- Pt4O4SeS3 (#156): rVV10 crystallographic density Dx 9.346 g/cc, average nearest-neighbor distance 2.263 angstrom, a-axis lattice constant 6.872 angstrom, c 4.430 angstrom, average distance d_avg from Se to the 3 nearest atoms 2.443 angstrom, average distance d_avg from S to the 3 nearest atoms 2.315 angstrom
- ordered Mg0.5Zn0.5Ga1.5Al0.5O4 (#160): PBEsol crystallographic density Dx 5.279 g/cc, average nearest-neighbor distance 1.951 angstrom, a-axis lattice constant 5.883 angstrom, c 14.29 angstrom, average distance d_avg from Zn to the 4 nearest atoms 1.970 angstrom, average distance d_avg from Mg to the 4 nearest atoms 1.966 angstrom
- Cd3InGaGeO8 (#8): LDA crystallographic density Dx 6.857 g/cc, average nearest-neighbor distance 1.996 angstrom, a-axis lattice constant 17.81 angstrom, lattice parameter b 3.150 angstrom, c 6.354 angstrom, interaxial angle β in the conventional cell 101.0 °
- Si4Ge3C (#156): PBE crystallographic density Dx 3.761 g/cc, average nearest-neighbor distance 2.226 angstrom, a-axis lattice constant 3.742 angstrom, c 12.46 angstrom, average distance d_avg from C to the 4 nearest atoms 2.151 angstrom, average distance d_avg from Ge to the 4 nearest atoms 2.364 angstrom
- In2Ga4As3N3 (#8): PBE crystallographic density Dx 5.778 g/cc, average nearest-neighbor distance 2.158 angstrom, a-axis lattice constant 19.64 angstrom, lattice parameter b 3.727 angstrom, c 6.089 angstrom, interaxial angle β in the conventional cell 90.78 °
- ordered Li4Si0.5Ge0.5O4 (#38): PBE crystallographic density Dx 2.748 g/cc, average nearest-neighbor distance 1.823 angstrom, a-axis lattice constant 6.023 angstrom, lattice parameter b 7.736 angstrom, c 7.372 angstrom, average distance d_avg from Ge to the 4 nearest atoms 1.786 angstrom
- ScGaIn2O6 (#146): PBE crystallographic density Dx 5.740 g/cc, average nearest-neighbor distance 2.067 angstrom, a-axis lattice constant 5.390 angstrom, c 15.19 angstrom, average distance d_avg from In to the 6 nearest atoms 2.227 angstrom
- Cd4Te3Se (P63mc): PBEsol crystallographic density Dx 5.771 g/cc, average nearest-neighbor distance 2.709 angstrom, a-axis lattice constant 9.042 angstrom, c 7.407 angstrom, average distance d_avg from Te to the 4 nearest atoms 2.812 angstrom, average distance d_avg from Se to the 4 nearest atoms 2.656 angstrom
- ordered GaSb0.25As0.75 (#215): PBE crystallographic density Dx 5.141 g/cc, average nearest-neighbor distance 2.528 angstrom, a-axis lattice constant 5.868 angstrom, average distance d_avg from As to the 4 nearest atoms 2.514 angstrom, average distance d_avg from Sb to the 4 nearest atoms 2.624 angstrom
- Ta10NbV (#12): r2SCAN crystallographic density Dx 15.24 g/cc, average nearest-neighbor distance 2.810 angstrom, a-axis lattice constant 5.692 angstrom, lattice parameter b 9.287 angstrom, c 8.538 angstrom, interaxial angle β in the conventional cell 109.4 °
- TiBiRu2O6 (R3): PBE crystallographic density Dx 7.689 g/cc, average nearest-neighbor distance 2.027 angstrom, a-axis lattice constant 5.218 angstrom, c 15.25 angstrom, average distance d_avg from Bi to the 6 nearest atoms 2.413 angstrom, average distance d_avg from Ti to the 6 nearest atoms 2.012 angstrom
- TlGaSe2 (I4/mcm): PBEsol crystallographic density Dx 7.097 g/cc, average nearest-neighbor distance 2.629 angstrom, a-axis lattice constant 7.955 angstrom, c 6.390 angstrom, average distance d_avg from Se to the 2 nearest atoms 2.440 angstrom [experimental value: density = 6.72 g/cm³ (TlSe type, high-pressure form II, directly measured density), a = 8.053, c = 6.417 Å]
- ordered Hf0.5Zr0.5Br3.5Cl0.5 (#1): PBE+D3(BJ) crystallographic density Dx 4.521 g/cc, average nearest-neighbor distance 2.527 angstrom, a-axis lattice constant 6.451 angstrom, lattice parameter b 6.619 angstrom, c 7.811 angstrom, average Cl nearest-neighbor distance 2.480 angstrom
- rhombohedral potassium metaniobate (#160): PBEsol crystallographic density Dx 4.664 g/cc, average nearest-neighbor distance 2.072 angstrom, average distance d_avg from K to the 6 nearest atoms 2.791 angstrom [experimental value: KNbO3 (orthorhombic, Amm2): density = 4.617 g/cm³]
- ordered CdAs0.5P1.5 (#5): r2SCAN crystallographic density Dx 4.699 g/cc, average nearest-neighbor distance 2.358 angstrom, a-axis lattice constant 9.136 angstrom, lattice parameter b 7.678 angstrom, c 4.539 angstrom, interaxial angle β in the conventional cell 119.3 °
- Ca2TiMnO6 (#123): PBEsol crystallographic density Dx 4.296 g/cc, average nearest-neighbor distance 2.028 angstrom, a-axis lattice constant 5.327 angstrom, c 3.800 angstrom, average distance d_avg from Ca to the 12 nearest atoms 2.671 angstrom
- HfZrAl6 (Cmcm): r2SCAN crystallographic density Dx 5.269 g/cc, average nearest-neighbor distance 2.819 angstrom, a-axis lattice constant 5.642 angstrom, lattice parameter b 17.10 angstrom, c 5.641 angstrom, average distance d_avg from Zr to the 12 nearest atoms 2.891 angstrom
- Ca2Mg2CdCuS6 (#157): PBE crystallographic density Dx 3.115 g/cc, average nearest-neighbor distance 2.483 angstrom, a-axis lattice constant 6.506 angstrom, c 7.228 angstrom, average distance d_avg from Cu to the 3 nearest atoms 2.248 angstrom, average distance d_avg from Cd to the 3 nearest atoms 2.479 angstrom
- Ge3ZnO4 (Pmm2): rVV10 crystallographic density Dx 4.607 g/cc, average nearest-neighbor distance 2.002 angstrom, a-axis lattice constant 4.099 angstrom, lattice parameter b 6.694 angstrom, c 4.561 angstrom, average distance d_avg from Ge to the 4 nearest atoms 2.120 angstrom
- ordered SrZr0.5Ti0.5O3 (#83): PBEsol crystallographic density Dx 5.309 g/cc, average nearest-neighbor distance 2.110 angstrom, a-axis lattice constant 5.613 angstrom, c 4.074 angstrom, average distance d_avg from Ti to the 6 nearest atoms 1.978 angstrom, average distance d_avg from Zr to the 6 nearest atoms 2.064 angstrom
- BeGeAsP (I212121): PBEsol crystallographic density Dx 4.205 g/cc, average nearest-neighbor distance 2.234 angstrom, a-axis lattice constant 5.273 angstrom, lattice parameter b 5.289 angstrom, c 10.62 angstrom, average distance d_avg from Be to the 4 nearest atoms 2.204 angstrom
- Pb6TeSe2S3 (#12): PBEsol crystallographic density Dx 8.080 g/cc, average nearest-neighbor distance 2.973 angstrom, a-axis lattice constant 7.421 angstrom, lattice parameter b 12.87 angstrom, c 7.421 angstrom, interaxial angle β in the conventional cell 109.6 °
- Li2Zn2AsP (P-4m2): PBE crystallographic density Dx 4.143 g/cc, average nearest-neighbor distance 2.520 angstrom, average distance d_avg from As to the 8 nearest atoms 2.558 angstrom, average distance d_avg from P to the 8 nearest atoms 2.514 angstrom
- ordered PbTe0.5Se0.5 (#8): r2SCAN crystallographic density Dx 7.720 g/cc, average nearest-neighbor distance 3.012 angstrom, a-axis lattice constant 17.59 angstrom, lattice parameter b 4.409 angstrom, c 11.06 angstrom, interaxial angle β in the conventional cell 111.0 °